DFT results

Formula  Space group  Method  Cell volume per atom [A^3/atom]  experiment
Br₆In₂Pb  R3, no. 146  r2SCAN+rVV10  32.2  -
B₃F₃H₃N₃  R-3c, no. 167  r2SCAN+rVV10  10.0  -
GeNi₂Rh  P2₁, no. 4  DFT-r2SCAN  12.1  -
CoNi2  Pnma  DFT-r2SCAN  10.6  -
CaLaNi  Immm, no. 71  r2SCAN+rVV10  28.9  -
Au₇MgSr₂  P-4m2, no. 115  DFT-r2SCAN  22.5  -
GeLaNiSi  Cmcm, no. 63  DFT-r2SCAN  18.6  -
Co₄Pt₃Rh  C2/m, no. 12  DFT-r2SCAN  13.2  -
AsCl₆CuK  C2, no. 5  r2SCAN+rVV10  26.6  -
Au₂Pd₅  C2/c, no. 15  DFT-r2SCAN  15.7  -
CoMgP  P4/nmm, no. 129  DFT-r2SCAN  13.8  -
hP16-tungsten triboride  -  DFT-r2SCAN  9.2  -
Ba₄CuMg₂Rh  P-6m2, no. 187  r2SCAN+rVV10  40.0  -
C7H16F3NO3S  P-1  r2SCAN+rVV10  9.2  volume 10.01 Å³/atom (173 K, diffraction)
Cu₇Pd₅  C2/m, no. 12  DFT-r2SCAN  13.0  -
lead formate  P2₁2₁2₁, no. 19  r2SCAN+rVV10  11.4  volume 11.78 Å³/atom (297 K, diffraction)
La6Au2O  P21/c  DFT-r2SCAN  29.6  -
C14H4Cl2N2O6  P21/c  r2SCAN+rVV10  11.5  -
Ge₄Pd₄Pt₅  I4/m, no. 87  DFT-r2SCAN  15.1  -
AsBaGeRh₂  I4mm, no. 107  DFT-r2SCAN  21.6  -
In2PoS4  I4/m  r2SCAN+rVV10  26.4  -
AuMg₅Rh₄  P4/mmm, no. 123  DFT-r2SCAN  15.2  -
AlPdRuZr  F-43m, no. 216  DFT-r2SCAN  15.9  -
K₂Mo₉S₁₁  R-3c, no. 167  DFT-r2SCAN  20.6  volume 20.29 Å³/atom (293 K, diffraction)
Au₅Sc₆  Immm, no. 71  DFT-r2SCAN  20.6  -
Au₃C₃Ti₂V₄  C2/c, no. 15  DFT-r2SCAN  12.8  -
Ca2Mg3Ga  Cm  DFT-r2SCAN  27.0  -
C₆H₄ClN₃O₄  P2₁, no. 4  r2SCAN+rVV10  10.6  volume 11.03 Å³/atom (100 K, diffraction)
Fr5Br2Cl3  C2/m  r2SCAN+rVV10  46.4  -
Fr₂In₄O₇  P-31m, no. 162  DFT-r2SCAN  16.7  -
Au₂Y₂Zn₃  C2/m, no. 12  DFT-r2SCAN  19.5  -
Al₄Ru₃Zn  P4/mmm, no. 123  DFT-r2SCAN  13.5  -